Computed values

PBEsol predicts that Mn<sub>2</sub>C (P6<sub>3</sub>/mmc, hexagonal) has a single-crystal elastic constant C33 of 805.8 GPa, a single-crystal elastic constant C44 of 233.9 GPa, a Hill-averaged Poisson ratio of 0.218, a longitudinal wave speed c<sub>L</sub> in a polycrystal of 9.209 km s⁻¹, a transverse sound velocity v<sub>t</sub> of the polycrystalline aggregate of 5.532 km s⁻¹ and an elastic Debye temperature θ<sub>D</sub> of 890.1 K.
PBEsol gives RbFeF6 (R-3m) a single-crystal elastic constant C33 of 36.14 GPa, a single-crystal elastic constant C44 of 3.72 GPa, a maximum spin magnetic moment on a single atom of 2.354 Bohr magnetons and a Hill-averaged Poisson ratio of 0.317.
PBEsol gives ScAuGa (P-6m2) a single-crystal elastic constant C33 of 147.4 GPa, a single-crystal elastic constant C44 of 48.58 GPa, a highest zone-center phonon frequency of the computed cell of 244.6 cm-1, a Hill-averaged Poisson ratio of 0.293, a longitudinal wave speed c<sub>L</sub> in a polycrystal of 4.396 km s⁻¹ and a transverse sound velocity v<sub>t</sub> of the polycrystalline aggregate of 2.380 km s⁻¹.
N12 gives BaMgAg<sub>2</sub>As<sub>2</sub>O<sub>8</sub> (P-3, trigonal) a single-crystal elastic constant C33 of 134.7 GPa, a single-crystal elastic constant C44 of 32.83 GPa, a Hill-averaged Poisson ratio of 0.314, a longitudinal wave speed c<sub>L</sub> in a polycrystal of 4.932 km s⁻¹, a transverse sound velocity v<sub>t</sub> of the polycrystalline aggregate of 2.568 km s⁻¹ and an elastic Debye temperature θ<sub>D</sub> of 360.4 K.
Measurements on Cs2MnCl4 (I4/mmm) find an ordered moment of 4.9 μB (α (low-temperature, K2NiF4 type), for Mn, 4.2 K, neutron diffraction). HISS predicts that Cs2MnCl4 (I4/mmm) (remark: not the ground state) has a single-crystal elastic constant C33 of 35.91 GPa, a single-crystal elastic constant C44 of 5.40 GPa, a maximum spin magnetic moment on a single atom of 4.663 Bohr magnetons, a Hill-averaged Poisson ratio of 0.302, a longitudinal wave speed c<sub>L</sub> in a polycrystal of 3.069 km s⁻¹ and a transverse sound velocity v<sub>t</sub> of the polycrystalline aggregate of 1.633 km s⁻¹.
r2SCAN gives Zr<sub>6</sub>RuSi<sub>2</sub> (P-62m, hexagonal) (keeping the Zr<sub>6</sub>RuGa<sub>2</sub> lattice) a single-crystal elastic constant C33 of 158.4 GPa, a single-crystal elastic constant C44 of 70.82 GPa, a Hill-averaged Poisson ratio of 0.286, a longitudinal wave speed c<sub>L</sub> in a polycrystal of 5.395 km s⁻¹, a transverse sound velocity v<sub>t</sub> of the polycrystalline aggregate of 2.954 km s⁻¹ and an elastic Debye temperature θ<sub>D</sub> of 359.6 K.
PBEsol gives Al<sub>6</sub>N<sub>4</sub>PAs (P3m1, trigonal) (keeping the Ga<sub>6</sub>N<sub>4</sub>PAs lattice) a single-crystal elastic constant C33 of 194.5 GPa, a single-crystal elastic constant C44 of 48.25 GPa, a Hill-averaged Poisson ratio of 0.276, a longitudinal wave speed c<sub>L</sub> in a polycrystal of 7.441 km s⁻¹, a transverse sound velocity v<sub>t</sub> of the polycrystalline aggregate of 4.142 km s⁻¹ and an elastic Debye temperature θ<sub>D</sub> of 565.9 K.
r2SCAN gives TiWN (P4/nmm) a single-crystal elastic constant C33 of 531.1 GPa, a single-crystal elastic constant C44 of 124.1 GPa, a Hill-averaged Poisson ratio of 0.285, a longitudinal wave speed c<sub>L</sub> in a polycrystal of 6.286 km s⁻¹, a transverse sound velocity v<sub>t</sub> of the polycrystalline aggregate of 3.447 km s⁻¹ and an elastic Debye temperature θ<sub>D</sub> of 500.5 K.
r2SCAN gives CsK<sub>5</sub>Sb<sub>2</sub> (P3m1, trigonal) a single-crystal elastic constant C33 of 25.02 GPa, a single-crystal elastic constant C44 of 4.42 GPa, a Hill-averaged Poisson ratio of 0.287, a longitudinal wave speed c<sub>L</sub> in a polycrystal of 2.811 km s⁻¹ and a transverse sound velocity v<sub>t</sub> of the polycrystalline aggregate of 1.535 km s⁻¹.
HSE06 predicts that V<sub>2</sub>MoTiN<sub>4</sub> (P-6m2, hexagonal) (keeping the V<sub>2</sub>MoCrN<sub>4</sub> lattice) has a single-crystal elastic constant C33 of 960.5 GPa, a single-crystal elastic constant C44 of 295.9 GPa, a Hill-averaged Poisson ratio of 0.259, a longitudinal wave speed c<sub>L</sub> in a polycrystal of 10.28 km s⁻¹, a transverse sound velocity v<sub>t</sub> of the polycrystalline aggregate of 5.862 km s⁻¹ and an elastic Debye temperature θ<sub>D</sub> of 947.1 K.
PBEsol gives CsCdCoH6 (P312) a single-crystal elastic constant C33 of 52.55 GPa, a single-crystal elastic constant C44 of 6.05 GPa, a Hill-averaged Poisson ratio of 0.341, a longitudinal wave speed c<sub>L</sub> in a polycrystal of 3.447 km s⁻¹, a transverse sound velocity v<sub>t</sub> of the polycrystalline aggregate of 1.692 km s⁻¹ and an elastic Debye temperature θ<sub>D</sub> of 239.4 K.
HSE06 predicts that La<sub>2</sub>Rh<sub>3</sub>Al (R-3m, rhombohedral) has a single-crystal elastic constant C33 of 243.4 GPa, a single-crystal elastic constant C44 of 23.67 GPa, a Hill-averaged Poisson ratio of 0.331, a longitudinal wave speed c<sub>L</sub> in a polycrystal of 4.415 km s⁻¹, a transverse sound velocity v<sub>t</sub> of the polycrystalline aggregate of 2.217 km s⁻¹ and an elastic Debye temperature θ<sub>D</sub> of 277.1 K.
B3LYP gives delafossite CuScO2 (R-3m) a single-crystal elastic constant C33 of 368.8 GPa, a single-crystal elastic constant C44 of 23.81 GPa, a Hill-averaged Poisson ratio of 0.335, a longitudinal wave speed c<sub>L</sub> in a polycrystal of 6.843 km s⁻¹, a transverse sound velocity v<sub>t</sub> of the polycrystalline aggregate of 3.405 km s⁻¹ and an elastic Debye temperature θ<sub>D</sub> of 482.5 K.
r2SCAN gives GdLa<sub>3</sub>O (P4/mmm, tetragonal) a single-crystal elastic constant C33 of 76.38 GPa, a single-crystal elastic constant C44 of 38.14 GPa, a maximum spin magnetic moment on a single atom of 8.019 Bohr magnetons, a Hill-averaged Poisson ratio of 0.262, a longitudinal wave speed c<sub>L</sub> in a polycrystal of 3.475 km s⁻¹ and a transverse sound velocity v<sub>t</sub> of the polycrystalline aggregate of 1.975 km s⁻¹.
Experimentally, LiNbO3 (R3c) has a Poisson's ratio of 0.25, a longitudinal speed of sound of 6570 m/s and a transverse speed of sound of 3600 m/s (single crystal, quasi-shear wave, about 5 deg from Z axis in Y-Z plane). Experimentally, LiNbO3 (hexagonal, R3c) has a Debye temperature of 560 K (single crystal). PBEsol predicts that ilmenite lithium niobate has a single-crystal elastic constant C33 of 125.4 GPa, a single-crystal elastic constant C44 of 21.67 GPa, a Hill-averaged Poisson ratio of 0.304, a longitudinal wave speed c<sub>L</sub> in a polycrystal of 5.643 km s⁻¹, a transverse sound velocity v<sub>t</sub> of the polycrystalline aggregate of 2.993 km s⁻¹ and an elastic Debye temperature θ<sub>D</sub> of 447.5 K.
PBEsol gives CsZnInCl6 (P312) a single-crystal elastic constant C33 of 22.82 GPa, a single-crystal elastic constant C44 of 6.95 GPa, a Hill-averaged Poisson ratio of 0.328, a longitudinal wave speed c<sub>L</sub> in a polycrystal of 3.065 km s⁻¹, a transverse sound velocity v<sub>t</sub> of the polycrystalline aggregate of 1.552 km s⁻¹ and an elastic Debye temperature θ<sub>D</sub> of 165.2 K.
r2SCAN predicts that La<sub>2</sub>Ni<sub>2</sub>SnSiAs<sub>2</sub> (P4mm, tetragonal) has a single-crystal elastic constant C33 of 109.9 GPa, a single-crystal elastic constant C44 of 17.18 GPa, a Hill-averaged Poisson ratio of 0.323, a longitudinal wave speed c<sub>L</sub> in a polycrystal of 4.197 km s⁻¹, a transverse sound velocity v<sub>t</sub> of the polycrystalline aggregate of 2.147 km s⁻¹ and an elastic Debye temperature θ<sub>D</sub> of 256.7 K.
PBEsol gives LaLuNi<sub>4</sub>Ga<sub>2</sub> (P-6m2, hexagonal) a single-crystal elastic constant C33 of 122.8 GPa, a single-crystal elastic constant C44 of 27.99 GPa, a Hill-averaged Poisson ratio of 0.327, a longitudinal wave speed c<sub>L</sub> in a polycrystal of 4.168 km s⁻¹, a transverse sound velocity v<sub>t</sub> of the polycrystalline aggregate of 2.115 km s⁻¹ and an elastic Debye temperature θ<sub>D</sub> of 278.1 K.
PBEsol predicts that Ru<sub>3</sub>Sn<sub>4</sub> (R-3m, rhombohedral) has a single-crystal elastic constant C33 of 232.8 GPa, a single-crystal elastic constant C44 of 50.27 GPa, a Hill-averaged Poisson ratio of 0.347, a longitudinal wave speed c<sub>L</sub> in a polycrystal of 4.691 km s⁻¹, a transverse sound velocity v<sub>t</sub> of the polycrystalline aggregate of 2.270 km s⁻¹ and an elastic Debye temperature θ<sub>D</sub> of 288.7 K.
PBEsol gives FePd<sub>5</sub>Sb (P4/mmm, tetragonal) a single-crystal elastic constant C33 of 227.1 GPa, a single-crystal elastic constant C44 of 89.13 GPa, a maximum spin magnetic moment on a single atom of 3.422 Bohr magnetons, a Hill-averaged Poisson ratio of 0.327, a longitudinal wave speed c<sub>L</sub> in a polycrystal of 4.941 km s⁻¹ and a transverse sound velocity v<sub>t</sub> of the polycrystalline aggregate of 2.503 km s⁻¹.
r2SCAN gives VPtGa (P63/mmc) (remark: not the ground state; doubtful) a single-crystal elastic constant C33 of 297.8 GPa, a single-crystal elastic constant C44 of 29.90 GPa, a Hill-averaged Poisson ratio of 0.375, a longitudinal wave speed c<sub>L</sub> in a polycrystal of 4.755 km s⁻¹, a transverse sound velocity v<sub>t</sub> of the polycrystalline aggregate of 2.126 km s⁻¹ and an elastic Debye temperature θ<sub>D</sub> of 294.0 K.
r2SCAN+D3(BJ) predicts that FeO<sub>4</sub> (I-42m, tetragonal) (keeping the RuO<sub>4</sub> lattice) has a single-crystal elastic constant C33 of 9.97 GPa, a single-crystal elastic constant C44 of 3.65 GPa and a Hill-averaged Poisson ratio of 0.186.
rev-vdW-DF2 predicts that PoSbBr (P3m1, trigonal) has a single-crystal elastic constant C33 of 34.50 GPa, a single-crystal elastic constant C44 of 16.17 GPa and a Hill-averaged Poisson ratio of 0.265.
Experimentally, Sn (I41/amd) has a Poisson's ratio of 0.36, a longitudinal speed of sound of 3.32 km/s (polycrystal, 295 K) and a transverse speed of sound of 1670 m/s, or 1.67 km/s (298 K, rolled). Experimentally, Sn (body-centred tetragonal, I41/amd) has a Knoop hardness of 7 kgf/mm². optB88-vdW gives tin (Sn) (P6<sub>3</sub>/mmc, hexagonal) a single-crystal elastic constant C33 of 69.81 GPa, a single-crystal elastic constant C44 of 17.36 GPa, a Hill-averaged Poisson ratio of 0.242, an empirically estimated Vickers hardness of 3.085 GPa, a longitudinal wave speed c<sub>L</sub> in a polycrystal of 3.380 km s⁻¹ and a transverse sound velocity v<sub>t</sub> of the polycrystalline aggregate of 1.972 km s⁻¹.